Compound; Space group; System; experiment; Theory; Remark; Result
CdHg2ZnTe4; Pmm2; +2.4% uniaxial strain along [001], other dimensions held; -; r2SCAN meta-GGA; -; theoretical smallest direct gap 0.251 eV
NbBi2O6; Pbca; at 10 GPa; NbBi2O6 (Pbca) at ambient pressure: volume 13.63 Å³/atom (295 K, diffraction); DFT (PBEsol); -; cell volume per atom 12 Å^3/atom
BaAl2B2O7; R32; +3% biaxial strain in the (0001) plane; unstrained BaAl2B2O7 (R32): optical gap 6.19 eV; r2SCAN meta-GGA; -; theoretical energy band gap 5.1 eV
Mn2PtGa; Pmmm; +1% uniaxial deformation along [010]; -; MACE-MPA-0 (machine-learned potential); -; "strain energy 0.474 meV atom⁻¹; uniaxial stress σ (positive in tension) 1.120 GPa"
SnSi3O8; Immm; -; -; DFT (PBE); -; cell volume per atom 9 Å^3/atom
La2O3; P6/mmm; -2% biaxial strain in the (0001) plane; unstrained La2O3 (Ia-3): volume 18.62 Å³/atom (diffraction); r2SCAN meta-GGA; -; cell volume per atom 22 Å^3/atom
ScTlS2; P63/mmc; +1% biaxial strain in the (10-10) plane; -; r2SCAN meta-GGA; -; "lowest Γ-point phonon frequency excluding acoustic modes (imaginary reported as negative) 31.40 cm^-1; average high-frequency dielectric constant 7.833; directionally averaged long-wavelength refractive index 2.799"
RbMg2AsSe; I-4m2; lattice fixed to that of RbCd2AsSe; -; r2SCAN meta-GGA; doubtful; harmonic average of the effective mass of holes over crystal directions 1.115 m₀